First-principles data

[HSE] Cs2KNaOAt2 in Immm, No. 71 (remark: doubtful: the cell and its end members may not have kept one structure): alloy formation enthalpy from the I4/mmm parent compounds Cs2Na2OAt2 and Cs2K2OAt2 = -4.468 meV atom⁻¹
[SCAN] Sc2HfCu2 in P-3m1, No. 164: E_form = -0.09 eV atom⁻¹
[HSE] Fr2MoOI5 in I4mm, No. 107, -4.5% uniaxial strain parallel to [110] (remark: not the ground state): lattice parameter a = 8.225 angstrom, unit-cell parameter c = 11.98 angstrom, calculated density = 4.895 g/cm3, mean NN distance = 2.851 angstrom, shortest Fr–X distance (X in the first shell) = 4.108 angstrom, longest Fr–neighbour distance in the first coordination sphere = 4.252 angstrom
[r²SCAN] SrCu2SiS3Se in P1, No. 1 (remark: without LO-TO splitting): top zone-centre optical mode = 511 cm^-1
[r²SCAN] antiperovskite Mn3AgN in Pm-3m (remark: not the ground state): total magnetic moment per atom = 2.19 μB per atom
[GGA-PBEsol] ordered Mg0.5Zn0.5Hf0.5Ti0.5N2 in P2/m, No. 10: bulk modulus = 208 GPa
[r²SCAN] Mn6GaSn2Si3 in Cmmm, No. 65, under 8 GPa: total magnetic moment per atom = 0.77 μB per atom
[HISS+SOC] AgCdInS3 in Cm, No. 8: calculated direct band gap = 1.801 eV
[PET-MAD-S 1.6 (machine-learned potential)] NiSn in P6_3/mmc, No. 194, +0.75% uniaxial strain parallel to [0001]: mean atomic volume = 17.0 Å3/atom [observed: unstrained NiSn (P63/mmc): volume 18.18 Å³/atom (diffraction)]
[r²SCAN] ordered Al0.6Ga0.4As in R3m, No. 160: E_form = -0.56 eV atom⁻¹
[LDA] NaSrCdBi in F-43m, No. 216: mean atomic volume = 28.4 Å3/atom
[HISS] TaHfWMo in F-43m: calculated energy gap = 0.00 eV